Computed values

crystal & method & lattice thermal conductivity estimated with the Slack equation at 300 K [W/(m·K)] & measured \\
\hline
inverse perovskite Ba$_{3}$SiO & Slack's formula on r2SCAN+rVV10's elastic constants & 1.9 & thermal conductivity = 1 W/(m K) (polycrystal, 87% dense, 300 K, less the electrons' part, laser flash) \\